Simulation summary

At the HISS level, pyrite-type PdSe2 shows a computed energy band gap of 0.00 eV. Experiment gives PdSe2 (layered pentagonal, Pbca) a band gap of 0.5 eV (optical transmission and reflection).
According to SCAN+rVV10, the (110) surface of Cs5AuBr4 in I4/mmm (14.4 Å film) has an IP of 5.17 eV.